orthorhombic In₈Ag₃Ca₃ [Immm, No. 71]; r²SCAN; reflectance at 450 nm: 66 %; reflectance at 550 nm: 64 %; reflectance at 633 nm: 63 %; reflectance at 650 nm: 64 %
tetragonal ZnAuPd₆ [P4/mmm, No. 123]; r²SCAN; real part of the relative permittivity at 633 nm: -10; imaginary relative permittivity (2nk) at 633 nm: 18
orthorhombic SrScCmO₄ [Cmc2₁, No. 36]; HSE; calculated band gap: 4.96 eV
triclinic SnAg₂SrSeS₃ [P1, No. 1]; r2SCAN+rVV10; conduction-band effective mass along the [101] axis: 0.21 m_e; conduction-band effective mass along the [011] axis: 0.32 m_e; conduction-band effective mass along the [110] axis: 0.45 m_e
rhombohedral Np₃MgRb₂O₁₂ [R-3m, No. 166]; r²SCAN; saturation magnetisation μ_0M_s: 0.037 T
rhombohedral NH₇F₄ [R3c, No. 161]; r2SCAN+rVV10; Pugh's ratio B/G: 2.81; v_l: 4.37 km s⁻¹; S-wave velocity V_S: 2.15 km s⁻¹; v_m: 2.41 km s⁻¹; Θ_D: 358 K; minimum lattice thermal conductivity: 1.2 W m⁻¹ K⁻¹
monoclinic Cu₅SnO₁₀B₂ [P2₁/c, No. 14]; r2SCAN+U; net magnetization: 0.06 μB/atom
monoclinic WAlKO₅ [C2/c, No. 15]; r2SCAN shifted to the HSE06 gap; n(0): 2.01; ion-clamped dielectric constant: 4.03; real part of the complex refractive index at 589 nm: 2.08; birefringence Δn at long wavelengths: 0.057; birefringence Δn at 589 nm: 0.067; Abbe number: 20
tetragonal Re₂Cs₃OCl₁₀ [I4/mmm, No. 139]; r2SCAN+rVV10; mean atomic volume: 29.4 Å3/atom [experiment: volume = 29.91 Å³/atom (diffraction)]
NbPd12Zn3 [P4/mmm]; r²SCAN; mean atomic volume: 14.7 Å3/atom
monoclinic C₁₄H₁₄Br₂NbO₄ [C2/c, No. 15]; HSE; maximum absolute site-projected moment within Nb spheres: 0.52 μ_B
tetragonal RhScCa [P4/nmm, No. 129]; r²SCAN; abs. cross section per particle volume (small sphere in water, 400–700 nm): 20 μm²/μm³; abs. cross section per particle volume (small sphere in water, 700–1350 nm): 5.6 μm²/μm³